Formula  Space group  System  experimental value  Functional  Remark  Result
NbSiBi  P4/nmm  -  -  MS1  -  DOS within ~0.2 eV of E_F 0.261 states/eV per atom
NbMoPd  P4/nmm  +1% (001) biaxial strain  -  PBEsol+SOC  -  DOS within ~0.2 eV of E_F 0.711 states/eV per atom
Zr3Ga  Pm-3n  lattice fixed to that of Ti3Ga  -  PBEsol  -  DOS within ~0.2 eV of E_F 0.923 states/eV per atom
BAlNP  Pmc2_1  -  -  PBEsol  -  DOS within ~0.2 eV of E_F 0.205 states/eV per atom
Nb4W5  P-3m1  -  -  HSE06  doubtful  DOS within ~0.2 eV of E_F 0.500 states/eV per atom
PtCuSb2  P-3m1  lattice fixed to that of NiCuSb2  -  WC  -  DOS within ~0.2 eV of E_F 0.335 states/eV per atom
HP-LaPdSn  -  +4.5% uniaxial strain parallel to [11-20]  -  TM  -  DOS within ~0.2 eV of E_F 0.301 states/eV per atom
MgMoRuIr  F-43m  lattice fixed to that of MgTaRuIr  -  PBEsol  -  DOS within ~0.2 eV of E_F 1.293 states/eV per atom; mean Fermi velocity ⟨v_F⟩ 2.050 10⁵ m/s; largest atomic spin magnetic moment 0.000 μ_B
CuSnSb  P3m1  -  -  r²SCAN  -  DOS within ~0.2 eV of E_F 0.371 states/eV per atom; mean Fermi velocity ⟨v_F⟩ 9.869 10⁵ m/s
Ge6SiC  R3m  -  -  optB86b-vdW  -  DOS within ~0.2 eV of E_F 0.071 states/eV per atom
HfW2MoSi4  Pm  -  -  r²SCAN  -  DOS within ~0.2 eV of E_F 0.413 states/eV per atom
Ti3WZn2  P4/mmm  -  -  r2SCAN+SOC  -  DOS within ~0.2 eV of E_F 0.750 states/eV per atom
Ba2FeWO6 double perovskite  Fm-3m  -  Ba2FeWO6 (I4/m): ordered moment = 3.49 μB (for Fe, 10 K, neutron powder diffraction)  PBEsol+SOC  -  DOS within ~0.2 eV of E_F 0.251 states/eV per atom; largest atomic spin magnetic moment 3.649 μ_B; magnitude of the largest atomic orbital magnetic moment 0.099 μ_B
Ir3Rh  Pm-3m  -  -  r²SCAN  -  DOS within ~0.2 eV of E_F 0.982 states/eV per atom; mean Fermi velocity ⟨v_F⟩ 6.282 10⁵ m/s
Ti2WSi2  P4/mbm  -  -  MS-PBEl  -  DOS within ~0.2 eV of E_F 0.386 states/eV per atom
SrCa  R-3m  -  -  HSE06  -  DOS within ~0.2 eV of E_F 1.175 states/eV per atom; mean Fermi velocity ⟨v_F⟩ 4.153 10⁵ m/s
TiTaNi2Al4  Pmm2  -3% uniaxial strain parallel to [001]  -  HSE03+SOC  -  DOS within ~0.2 eV of E_F 0.494 states/eV per atom; strain energy 8.300 meV/atom; uniaxial tensile stress (negative in compression) -6.119 GPa
YMnIr2Al  I-4m2  -  -  HSEsol  not the ground state  DOS within ~0.2 eV of E_F 0.392 states/eV per atom; DOS spin polarization near E_F -11.74 %; largest atomic spin magnetic moment 4.011 μ_B
Hf2ZrSeTe5  P3m1  -  -  HISS+SOC  -  DOS within ~0.2 eV of E_F 0.108 states/eV per atom
Na2IrNi  R3m  -  -  rVV10  -  DOS within ~0.2 eV of E_F 0.926 states/eV per atom; mean Fermi velocity ⟨v_F⟩ 1.714 10⁵ m/s; DOS spin polarization near E_F -66.27 %; largest atomic spin magnetic moment 0.608 μ_B
Ti2NP  R3m  -  -  LDA  -  DOS within ~0.2 eV of E_F 0.129 states/eV per atom
MoAlC  P4/nmm  lattice fixed to that of NbAlC  -  AM05  -  DOS within ~0.2 eV of E_F 0.492 states/eV per atom
TiMo3Ga2C2  P3m1  -  -  WC  -  DOS within ~0.2 eV of E_F 0.466 states/eV per atom
WFe2Ni  P4/mmm  -  -  r2SCAN+SOC  -  DOS within ~0.2 eV of E_F 0.523 states/eV per atom; largest atomic spin magnetic moment 1.725 μ_B; magnitude of the largest atomic orbital magnetic moment 0.056 μ_B
HfTiTe6  Pm  -  -  OFR2  -  DOS within ~0.2 eV of E_F 0.323 states/eV per atom
Ir3Cu  Pmmm  -  -  optB88-vdW  -  DOS within ~0.2 eV of E_F 0.939 states/eV per atom; mean Fermi velocity ⟨v_F⟩ 3.928 10⁵ m/s; free-carrier plasma energy averaged over all directions 6.252 eV; ρ × λ (directional average) 6.550 10⁻¹⁶ Ω m²
Ir5Al3  Cmmm  lattice fixed to that of Pt5Al3  -  v2-sregTM  -  DOS within ~0.2 eV of E_F 0.815 states/eV per atom
Zr3MoAu2  P4/mmm  lattice fixed to that of Zr3MoRh2  -  HSE06  -  DOS within ~0.2 eV of E_F 0.693 states/eV per atom
WTaGeSi3  Amm2  -  -  HSEsol  -  DOS within ~0.2 eV of E_F 0.195 states/eV per atom
Pt6AuAs  Fm-3m  -  -  SCAN  -  DOS within ~0.2 eV of E_F 0.879 states/eV per atom
Y4Ir2AgAuC2  I4/mmm  -  -  vdW-DF2  -  DOS within ~0.2 eV of E_F 0.339 states/eV per atom
Ba5Mg  P-62m  -  -  HSE06  -  DOS within ~0.2 eV of E_F 0.983 states/eV per atom